Simulation summary

According to PET-OMat-S (machine-learned potential), KLi2P [R3m, rhombohedral] has a single-crystal elastic constant C44 of 2.68 GPa and a VRH Poisson's ratio of 0.243.
Measurements on BAs (F-43m) find a volume of 13.63 Å³/atom (diffraction). According to PET-OMat-S (machine-learned potential), cubic BAs [F-43m] has a V/N of 14.0 Å³ per atom.